First-principles data

tetragonal Al₂GaP₂As in I4̄m2, +4.5% uniaxial strain along [110] | PBEsol+D3 | mean atomic volume 21 Å³ per atom
chalcopyrite SnZnN₂ | r2SCAN | mean atomic volume 13 Å³ per atom
rhombohedral HfZnF₆ in R3̄ | r2SCAN | mean atomic volume 14 Å³ per atom
cubic ReO₃ | HSE06 | mean atomic volume 13 Å³ per atom [expt.: volume 13.02 Å³/atom (diffraction)]
orthorhombic RuCr₃ in Immm | HSE06 | mean atomic volume 12 Å³ per atom
monoclinic CdCu₂GeSe₃Te in Cm, -1% uniaxial strain along [010] | MACE-MPA-0 (machine-learned potential) | mean atomic volume 25 Å³ per atom
tetragonal CuAg₃ in I4/mmm | r2SCAN+rVV10 | mean atomic volume 16 Å³ per atom
NbAu in P21/m | PBEsol | mean atomic volume 17 Å³ per atom
cubic HgBe₃Te₄ in P4̄3m, +1.5% biaxial strain in the (110) plane | PBEsol | mean atomic volume 25 Å³ per atom
double perovskite TaInBa₂O₆ | PBEsol | mean atomic volume 14 Å³ per atom
trigonal Mg₅CaAs₄ in P3̄m1 | PBEsol | mean atomic volume 22 Å³ per atom
cubic Ag₂Li₆B in Fm3̄m | optB86b-vdW | mean atomic volume 16 Å³ per atom
zinc-blende MgSe in F-43m, +3% biaxial strain in the (110) plane | r2SCAN | mean atomic volume 27 Å³ per atom
monoclinic CuAgSr₂S₄ in C2/m | HSE06 | mean atomic volume 24 Å³ per atom
tetragonal Al₅CoLa in P4/mmm | r2SCAN+rVV10 | mean atomic volume 18 Å³ per atom
trigonal AuCu in P3̄m1 | r2SCAN | mean atomic volume 15 Å³ per atom [expt.: AuCu (P4/mmm): volume 14.39 Å³/atom (diffraction)]
orthorhombic Ni₂LaSbC in Cmcm | PBEsol | mean atomic volume 16 Å³ per atom
monoclinic BiSeBr in P2₁/m | PET-MAD-S 1.6+D3(BJ) (machine-learned potential) | mean atomic volume 32 Å³ per atom
orthorhombic AlV in Pmma | PBEsol | mean atomic volume 14 Å³ per atom
orthorhombic TiHfZrO in Immm | r2SCAN | mean atomic volume 16 Å³ per atom
L21 Co₂TiGe, -1% biaxial strain in the (110) plane | r2SCAN | mean atomic volume 12 Å³ per atom
trigonal Sn₂Ag₂LaSr in P3̄m1 | PBEsol | mean atomic volume 27 Å³ per atom
tetragonal ordered MgS₀.₅Se₀.₅ in P4̄m2 | r2SCAN | mean atomic volume 24 Å³ per atom
rhombohedral PdCaO₃ in R3̄ | r2SCAN | mean atomic volume 13 Å³ per atom